Calculated properties

Task: estimate the GFN1-xTB (tight binding) result for Sn4Si3C (P3m1) (remark: without LO-TO splitting).
Answer: top optical phonon 548 cm-1

Q: What does r2SCAN give for tetragonal YRh₂PtB (P4/mmm, no. 123) (lattice fixed to that of LaRh₂PtB) (remark: doubtful)?
A: The phonon-limited resistivity at 300 K is 18 μΩ cm.

Q: What does AM05 give for trigonal Ti₃Nb₃Al₂C₄ (P3m1, no. 156)?
A: The calculated band gap is 0.0 eV.

Task: estimate the LDA result for tetragonal LaCu₂Zn₂ (I4/mmm, no. 139) (+2% equibiaxial strain in (110)).
Answer: density of states within about 0.2 eV of the Fermi level 0.638 states/eV per atom

Task: estimate the mTASK result for monoclinic CsRbZn₂I₆ (Cm, no. 8) (remark: doubtful).
Answer: hole mass (harmonic mean over directions) 1.104 m_e

Task: estimate the r2SCAN result for ZrNb4 (C2/m) (on the lattice of TiNb4).
Answer: lowest optical phonon at the zone centre (negative if imaginary) 67.12 cm⁻¹

Q: What does r2SCAN give for hexagonal LaSeF (P6̄m2, no. 187)?
A: The calculated band gap is 1.7 eV.
Experimentally, LaSeF (P4/nmm) has a band gap of 2.2 eV.

Q: What does PBEsol give for monoclinic Ag₄ZrTe₃S (Cm, no. 8)?
A: The energy of formation is -0.4 eV/atom.

Task: estimate the PBEsol result for tetragonal YLuZnIn (I4/mmm, no. 139).
Answer: density of states within about 0.4 eV of the Fermi level 0.633 states/eV per atom, shear modulus (Hill average) 38.27 GPa, Young's modulus (Hill average) 97.03 GPa, highest zone-centre vibration of the computed cell 174.4 cm⁻¹, energy of mixing from Y2ZnIn and Lu2ZnIn in the P4/mmm structure 0.797 meV/atom and Poisson's ratio (Hill average) 0.268

Task: estimate the MACE-MPA-0 (machine-learned potential) result for tetragonal Ta₃Mn₂Fe (P4/mmm, no. 123).
Answer: elastic constant C44 94.35 GPa, Poisson's ratio (Hill average) 0.315, longitudinal speed of sound in a polycrystal 5.296 km/s, transverse speed of sound in a polycrystal 2.753 km/s and elastic Debye temperature 377.7 K

Task: estimate the HSE06 result for tetragonal Cr₂Ga (I4/mmm, no. 139).
Answer: elastic Debye temperature 581.6 K

Q: What does HSE06 give for WMoAl2 (Pm) (remark: doubtful: it includes the strain energy of another functional's geometry)?
A: The energy of formation is -0.1 eV/atom.

Task: estimate the HSE06 result for LuBiV2O8 (I-4) (remark: without LO-TO splitting).
Answer: top optical phonon 865 cm-1

Q: What does r2SCAN+D3(BJ) give for trigonal Hf₂SSe₂Te (P3m1, no. 156)?
A: The lattice constant a is 3.768 Å, the lattice constant c is 12.59 Å, the density is 7.234 g/cm³ and the mean distance to the nearest neighbour is 2.660 Å.

Q: What does PBEsol give for YZnNiSn2 (I-4m2) (on the lattice of YZnNiGe2)?
A: The lowest optical phonon at the zone centre (negative if imaginary) is -66.98 cm⁻¹.

Task: estimate the MACE-MPA-0 (machine-learned potential) result for tetragonal YVIr₂Al (I4̄m2, no. 119).
Answer: volume 18 Å³/atom

Task: estimate the PET-OMat-S (machine-learned potential) result for hexagonal MnCo₅ (P6̄2m, no. 189).
Answer: elastic constant C44 88.45 GPa, Poisson's ratio (Hill average) 0.114, longitudinal speed of sound in a polycrystal 5.026 km/s, transverse speed of sound in a polycrystal 3.318 km/s and elastic Debye temperature 489.6 K

Task: estimate the PET-MAD-S 1.6 (machine-learned potential) result for triclinic ZnCd₂Al₂Te₆ (P1, no. 1).
Answer: energy of formation -0.6 eV/atom

Task: estimate the BEEF-vdW result for TaZrC2 (R3m) (remark: doubtful: it includes the strain energy of another functional's geometry).
Answer: energy of formation -0.5 eV/atom

Task: estimate the PET-OMat-S (machine-learned potential) result for SrMoSe4 (I41/a).
Answer: lowest optical phonon at the zone centre (negative if imaginary) 16.56 cm⁻¹

Q: What does r2SCAN+rVV10 give for rhombohedral Pb₅SeTe₄ (R3m, no. 160)?
A: The volume is 42 Å³/atom.

Task: estimate the HLE17 result for orthorhombic B₂NP (Pmc2₁, no. 26).
Answer: hole mass (harmonic mean over directions) 0.417 m_e

Q: What does PBEsol give for tetragonal MgZr₄Ag (P4/mmm, no. 123)?
A: The phonon-limited resistivity at 300 K is 47 μΩ cm.

Task: estimate the PBEsol result for monoclinic Lu₂ScSn₃O₆ (C2/m, no. 12).
Answer: volume 16 Å³/atom